Calculated properties

1. high cristobalite (silicon(IV) oxide), +1% biaxial strain in the (111) plane: GGA-PBEsol volume 17.3 Å³/atom; vs lab value: unstrained SiO2 (Fd-3m): volume 15.04 Å³/atom (diffraction)
2. BiSb$_3$Se$_2$Te$_4$ in R3m: rev-vdW-DF2 formation energy -0.20 eV/atom
3. Co$_6$HfGe$_6$ in P6/mmm, +2.4% biaxial strain in the (0001) plane, other dimensions held: GGA-PBEsol density of states within about 0.4 eV of the Fermi level 0.752 states/eV per atom, mean in-plane stress, positive in tension 8.939 GPa
4. Hf$_3$S$_4$Se$_2$ in P$\bar{3}$m1, P-3m1 order with 33% unlike pairs: PBE+D3(BJ) density 6.764 g/cm³, mean distance to the nearest neighbour 2.565 Å, lattice constant a 3.638 Å, lattice constant c 17.60 Å
5. GeSi$_3$O$_8$ in Cmmm, +1.5% biaxial strain in the (010) plane: rigid-ion Morse (force field) lowest optical phonon at the zone centre (negative if imaginary) 168.8 cm⁻¹
6. CrAl2B6 in R-3m: MACE-MPA-0 (machine-learned potential) lowest optical phonon at the zone centre (negative if imaginary) 192.7 cm⁻¹
7. TiHfPb$_2$O$_6$ in P4/mmm: SevenNet-l3i5 (machine-learned potential) (remark: without LO-TO splitting) highest zone-center phonon frequency 722 cm-1
8. tetragonal anhydrous beryllium sulfate, at 8 GPa: GGA-PBE volume 10.2 Å³/atom; vs lab value: BeSO4 (I-4) at ambient pressure: volume 11.59 Å³/atom (diffraction)
9. BaFe2HfO6 in R3, +1% biaxial strain in the (10-10) plane: GGA-PBE (remark: doubtful) hole mass (harmonic mean over directions) 2.060 m_e
10. Hf$_3$SrBa$_2$O$_9$ in P4mm, on the lattice of Ba2SrTi3O9: GGA-PBE (remark: without LO-TO splitting) highest zone-center phonon frequency 820 cm-1
11. Ga$_3$InO$_6$ in R3, -0.8% biaxial strain in the (0001) plane: PBE0@PBE calculated band gap 4.62 eV; vs lab value: In0.5Ga1.5O3 (alloy, monoclinic beta-Ga2O3 type (dominant), C2/m): band gap 4.55 eV (film)
12. Na$_2$GeS$_3$ in Cmc2$_1$: MACE-MPA-0+D3(BJ) (machine-learned potential) shear modulus (Hill average) 11.47 GPa, Young's modulus (Hill average) 30.88 GPa, Poisson's ratio (Hill average) 0.346, longitudinal speed of sound in a polycrystal 4.474 km/s, transverse speed of sound in a polycrystal 2.170 km/s, elastic Debye temperature 250.3 K